Computed values

Crystal & Space group & System & Theory & Remark & Result & experimental value \\
\hline
rhombohedral HfMnF6 & R-3 & - & MACE-MPA-0 (machine-learned potential) & doubtful & V/N 17.9 A^3/atom & - \\
monoclinic W2N3Br3 & Pm & same cell size and shape as W2N3I3 & r2SCAN+rVV10 & - & average DOS within approximately ±0.2 eV of the Fermi level 0.389 states/eV per atom & - \\
open-framework Si (Si24) & Cmcm & - & AM05 & - & calculated lowest direct bandgap 0.483 eV & smallest direct gap 1.51 eV (single crystal, optical absorption) \\
rhombohedral CaS2C2O6F6 & R-3 & (0001) in-plane biaxial strain of +2.4% & rev-vdW-DF2 & - & average electron effective mass 0.86 m_0 & - \\
monoclinic GaSr2Te4 & P21/m & - & DFT (PBEsol) & - & formation energy -1.04 eV atom⁻¹ & - \\
Si5S6 & C2/m & -1.6% uniaxial strain along [100] & hybrid DFT (HSE06) & - & average DOS within approximately ±0.4 eV of the Fermi level 0.233 states/eV per atom & - \\
rhombohedral CaSr4Te5 & R-3m & - & DFT (r2SCAN) & - & reciprocal of the direction-averaged inverse hole effective mass 0.378 m_0 & - \\
monoclinic Rh3IrMo8Nb4 & Cm & (001) in-plane biaxial strain of +3% & hybrid DFT (HSE06) & - & V/N 16.3 A^3/atom & - \\
tetragonal Rh2SrSiGe & P4/nmm & - & SCAN & doubtful: it includes the strain energy of another functional's geometry & ΔE (vs. Cm phase) 84.47 meV per atom & - \\
triclinic TiMnF6 & P-1 & (010) in-plane biaxial strain of -2% & hybrid DFT (HSE06) & - & net magnetic moment μ 0.00 μ_B/atom & - \\
trigonal Al2FeV3C2 & P3m1 & (0001) in-plane biaxial strain of -1% & SOGGA & - & net magnetic moment μ 0.22 μ_B/atom & - \\
tetragonal Mg4Na2KCsP4 & I4mm & - & PET-OMAD-S (machine-learned potential) & - & bulk modulus B 25 GPa & - \\
AuNiSn4 & I-4m2 & - & DFT (r2SCAN) & - & formation energy 0.11 eV atom⁻¹ & - \\
tetragonal Hf2GeSiO8 & P-4m2 & - & DFT (PBEsol) & - & calculated lowest direct bandgap 3.240 eV & - \\
tetragonal Cu2LiMg3 & P4/mmm & - & PET-OMat-S (machine-learned potential) & - & polycrystalline shear modulus in the Voigt-Reuss-Hill approximation 27.06 GPa; Young's modulus E in the Hill approximation 67.09 GPa; elastic modulus C11 71.43 GPa; elastic modulus C12 38.84 GPa; elastic modulus C13 34.23 GPa; elastic modulus C33 44.58 GPa & - \\
orthorhombic AlGaB2As4 & Ima2 & - & DFT (PBEsol) & - & V/N 18.1 A^3/atom & - \\
tetragonal MgCa2GeN & P4/mmm & - & hybrid DFT (HSE06) & - & elastic modulus C44 67.62 GPa; Poisson's ratio from the Hill-averaged bulk and shear moduli 0.181; longitudinal sound velocity vl (polycrystalline) 6.536 km/s; isotropic aggregate VS 4.078 km/s; Debye temperature from elastic constants 494.2 K & - \\
rhombohedral Zn5Cd2S4Se3 & R3m & - & DFT (PBEsol) & - & formation energy -0.68 eV atom⁻¹ & - \\
orthorhombic ZnSiO3 & Ibam & - & mBJ & doubtful: a label or description may not fit the structure that was computed & calculated bandgap energy 5.97 eV & - \\
cubic Ga4SbBi3 & P-43m & - & DFT (PBEsol) & - & average DOS within approximately ±0.2 eV of the Fermi level 0.074 states/eV per atom & - \\
monoclinic Ni2CaSb2 & C2/m & - & r2SCAN+rVV10 & doubtful: it includes the strain energy of another functional's geometry & ΔE (vs. I4/mmm phase) -12.33 meV per atom & - \\
trigonal Zn2Au2LaCd & P-3m1 & - & BLYP & - & average DOS within approximately ±0.2 eV of the Fermi level 0.537 states/eV per atom & - \\
tetragonal Sn3SiO8 & I-42m & - & DFT (r2SCAN) & - & average electron effective mass 0.22 m_0 & - \\
trigonal BiTaSrO6 & P312 & - & mBJ & - & reciprocal of the direction-averaged inverse hole effective mass 5.700 m_0 & - \\
tetragonal Al5Co & P4/mmm & same cell size and shape as AgAl5 & DFT-LDA & - & average DOS within approximately ±0.2 eV of the Fermi level 0.482 states/eV per atom & - \\
tetragonal NaHSe & P4/nmm & - & r2SCAN+D3(BJ) & - & strong-absorption onset (α = 10 μm⁻¹) 4.909 eV; 589 nm reflectivity 10.24 %; RI at 589 nm 1.941; optical constant k at λ = 589 nm 0.000; RI at 193 nm 3.093; optical constant k at λ = 193 nm 1.116 & - \\
monoclinic Sc2Y3SiTe5 & C2/m & - & PET-OMat-S (machine-learned potential) & - & V/N 29.6 A^3/atom & - \\
monoclinic MgZn2Au8 & C2/m & - & DFT (r2SCAN) & - & bulk modulus B 130 GPa & - \\
tetragonal Ni2CoWGe2 & P4mm & same cell size and shape as WPdNi2Ge2 & HISS & - & calculated bandgap energy 0.00 eV & - \\
tetragonal Fe2Cu6GeS8 & P-4m2 & - & MACE-MPA-0 (machine-learned potential) & not the ground state & formation energy -0.33 eV atom⁻¹ & - \\
ZrPo & P63/mmc & - & r2SCAN+SOC & doubtful: the average over energy may be far from the value at the Fermi level itself, and can even change the other way & average DOS within approximately ±0.2 eV of the Fermi level 0.310 states/eV per atom & - \\
triclinic Al5Ir2NiCo2 & P-1 & chemically ordered, C2/m & DFT (PBEsol) & - & average DOS within approximately ±0.4 eV of the Fermi level 0.442 states/eV per atom; spin polarisation of the electronic states near the Fermi level -0.36 %; highest spin moment of any atom 0.339 μB; energy relative to the ordered Cm structure -2.532 meV per atom & - \\